DFT results

When a (010)-oriented film of FeNiB2 (about 7 Å thick, orientation given in the ordered crystal's axes, with palladium in place of the outermost iron) is calculated with PBE+rVV10L, the vacuum work function is 4.91 eV.
When zirconium titanate in I-4m2 is calculated with PBEsol (remark: doubtful: it includes the strain energy of another functional's geometry), the E_f is -3.31 eV/atom. In experiments on ZrTiO4 (Pbcn), the formation enthalpy is -2024.1 kJ/mol (298 K).
We ran r2SCAN on LaMnSi2 in Cmcm and found that its magnetic moment per atom is 0.77 μ_B/atom. Experimentally, it has a net moment of 0.45 μB/atom (extrapolated to infinite field, at 4.2 K, by magnetic measurements, on a polycrystal).
When a Zn dopant on an Au site (next to 8 Au and 4 Pt) in PtAu in P4/mmm (1 in every 12 substituted) is calculated with PBEsol (remark: doubtful), the substitution energy is -0.92 eV.
We ran r2SCAN+rVV10 on a sheet of HfSnS2Se2 in P2/m (1 layer) (remark: doubtful: it includes the strain energy of another functional's geometry) and found that its E_f is -0.97 eV/atom.
We ran rev-vdW-DF2 on a sheet of Hf2SSe3 in Pm (1 layer) and found that its electron affinity is 5.24 eV.
When the WRuO4(100) surface in Cmmm (thickness t = 10.1 Å) is calculated with r2SCAN, the vacuum work function is 5.75 eV.
When the Nb2AsP(010) surface in Imm2 (thickness t = 3.4 Å) is calculated with PBEsol, the electron affinity is 4.86 eV.
When the WGeSi(001) surface in C2/m (thickness t = 12.1 Å) is calculated with PBE (remark: doubtful: it includes the strain energy of another functional's geometry), the surface energy per unit area is 1.21 J m⁻².
When the (110) surface of zinc-blende MgSe in F-43m (16.8 Å film) is calculated with HSE06@PBE, the ionization potential is 6.85 eV.
When the TaVO5(010) surface in P2_1/m (thickness t = 9.3 Å) is calculated with PBEsol, the electron affinity is 5.29 eV.
We ran PET-MAD-S 1.6 (machine-learned potential) on the InBP2(11-20) surface in R3m (thickness t = 5.4 Å) and found that its surface energy per unit area is 0.32 J m⁻².